First-principles data

[r2SCAN+D3(BJ)] CuC2N3 (Cmcm), +2% biaxial strain in the (010) plane, other dimensions held: computed smallest direct gap = 2.540 eV
[vdW-DF2] RbYSnBr6 (P312) (remark: doubtful): electron effective mass = 2.79 electron masses
[GFN1-xTB (tight binding)] CGeSi₄ (P3m1): elastic constant C11 = 67.34 GPa, elastic constant C12 = 138.6 GPa, elastic constant C13 = 54.47 GPa, elastic constant C33 = 202.2 GPa, elastic constant C44 = 31.37 GPa
[PBEsol] Sc₂IrSn (P4/mmm): computed band gap = 0.00 eV
[r2SCAN] α-Si₃N₄, [0001]–[112̄0] shear strain: +6.75%: computed band gap = 5.09 eV; vs measured: unstrained Si3N4 (P31c): optical gap 5.6 eV (powder, diffuse reflectance edge)
[PET-OMAD-S (machine-learned potential)] Zn3HgSSe2Te (Pmm2): bulk modulus = 58 GPa
[r2SCAN+rVV10] H₄SnAs₂F₂ (C2/m) (remark: doubtful: it includes the strain energy of another functional's geometry): formation energy = -0.62 eV per atom
[r2SCAN] TiO₂ (P2₁/c): volume = 24.2 Å³ per atom; vs measured: TiO2 (P42/mnm): volume 10.40 Å³/atom (diffraction)
[r2SCAN] Tl₂PbI₄ (C2/m): formation energy = -0.89 eV per atom
[r2SCAN] InScAlN₃ (C2/m): volume = 10.8 Å³ per atom
[r2SCAN] Ti₄GaSiC₂ (P6̄m2): density of states within about 0.2 eV of the Fermi level = 0.344 states/eV per atom
[GW (G0W0@r2SCAN)] BeZn3S2Se2 (Amm2): computed smallest direct gap = 3.438 eV
[PBEsol] Sc₄In₂N (I4/mmm): volume = 20.0 Å³ per atom
[PBEsol] Li₂BaSnO₄ (I4̄2m), fixed Li₂BaGeO₄ cell: static dielectric constant = 9.4
[RS-DDH] β-InSe, uniaxial strain ε = -0.5% along [112̄0]: computed smallest direct gap = 1.307 eV; vs measured: unstrained InSe (P63/mmc): band gap 1.28 eV
[r2SCAN+D3(BJ)] Bi₄SSeTe₄ (Pm): electron effective mass = 0.18 electron masses
[r2SCAN] La₂Rh₄ZnIn₅ (Cmmm): density = 8.756 g/cm³, mean distance to the nearest neighbour = 2.776 Å, lattice constant a = 5.804 Å, lattice constant b = 10.17 Å, lattice constant c = 8.537 Å, mean distance from Zn to its 8 nearest neighbours = 2.762 Å
[SevenNet-l3i5 (machine-learned potential)] BiAlO₂S (P4mm): shear modulus (Hill average) = 43.75 GPa, Young's modulus (Hill average) = 114.6 GPa, elastic constant C11 = 177.9 GPa, elastic constant C12 = 115.1 GPa, elastic constant C13 = 62.15 GPa, elastic constant C33 = 117.0 GPa
[RS-DDH] CaCu₂SiS₄ (I4̄2m), +1.6% uniaxial deformation along [100], cell otherwise fixed: computed smallest direct gap = 3.345 eV
[r2SCAN] SrMgO₂ (P4/mmm): electron effective mass = 0.31 electron masses
[r2SCAN] ScO (P6₃/mmc): density of states within about 0.2 eV of the Fermi level = 0.317 states/eV per atom, Drude plasma energy (mean over directions) = 4.463 eV, Drude plasma energy (in the basal plane) = 2.937 eV, Drude plasma energy (along c) = 6.520 eV, resistivity times mean free path, ρλ (mean over directions) = 13.48 10⁻¹⁶ Ω m², resistivity times mean free path, ρλ (in the basal plane) = 32.06 10⁻¹⁶ Ω m²
[HSE06] Cd₂Zn₃SSe₄ (Cm): mean distance from Cd to its 4 nearest neighbours = 2.620 Å
[r2SCAN] Mo₂RhNi (Pmmm): density of states within about 0.2 eV of the Fermi level = 0.731 states/eV per atom, mean Fermi velocity = 3.650 10⁵ m/s, shear modulus (Hill average) = 123.7 GPa, Young's modulus (Hill average) = 322.2 GPa, Poisson's ratio (Hill average) = 0.302, longitudinal speed of sound in a polycrystal = 6.404 km/s
[revM06] In₃GaTeS₃ (Pm), (001) in-plane biaxial strain of +0.5%: computed smallest direct gap = 3.470 eV